Simulation summary

rSCAN gives rhombohedral Tl3SbS3 in #160 a hole conductivity effective mass (directional harmonic mean) of 0.507 m_0. Experimentally, Tl3SbS3 (R3m) has a hole mass of 0.88 m_e (heavy holes, 10 K, from exciton line shapes in wavelength-modulated reflection).